| Formula | Space group | Case | measured | Theory | Result |
|---|---|---|---|---|---|
| NaMgSb | R-3m | - | - | optB86b-vdW | formation energy -0.51 eV per atom |
| Y2SbAs | P63/mmc | - | - | r2SCAN+rVV10 | volume 27.2 Å³ per atom |
| NaTl2ScF6 | Fm-3m | - | - | r2SCAN0 | calculated band gap 6.73 eV |
| NaCuPd2O6 | Cmmm | - | - | DFT (r2SCAN) | largest atomic moment 0.19 μB; magnetisation 0.10 T; size of the spin polarisation at Fermi level 5 %; lead of parallel spins over the best other order 27 meV per magnetic atom |
| KNa2Tl | Fm-3m | - | - | DFT (r2SCAN) | volume 34.2 Å³ per atom |
| LuCdAl | P-3m1 | - | - | DFT (r2SCAN) | net magnetic moment 0.00 μB per atom |
| Rb2LiMoCl6 | P-6m2 | double counting: following, kelvin: 600 | - | PBEsol+DMFT at 600 K, paramagnetic | gap of the paramagnet by DMFT 1.0 eV; paramagnet's largest lasting local moment along one axis by DMFT 2.7 μB; largest instantaneous local moment along one axis by DMFT 2.94 μB |
| K2HgSnSe4 | I-42m | - | volume = 28.27 Å³/atom (diffraction) | DFT (PBE) | volume 30.4 Å³ per atom |
| CsVMoBr6 | P3m1 | - | - | the learned potential PET-OMATPES, at its own relaxed structure and not DFT's | volume in a learned potential, at its own relaxed structure 35.27 Å³ per atom; formation energy in a learned potential, at its own relaxed structures -1.240 eV per atom; energy above rivals in a learned potential, at its own relaxed structures 47 meV per atom |
| rhombohedral LaOF | - | - | volume = 15.96 Å³/atom (diffraction) | vdW-DF3-opt2 | volume 15.8 Å³ per atom |
| BiO2 | P2/c | - | - | r2SCAN+D4 | formation energy -1.13 eV per atom |
| ScPt2Al | P63/mmc | - | - | DFT (r2SCAN) | density 11.31 g/cm³; energy above competing phases 15 meV/atom; cohesive energy 5.99 eV/atom; states at Fermi level 0.64 per eV per atom |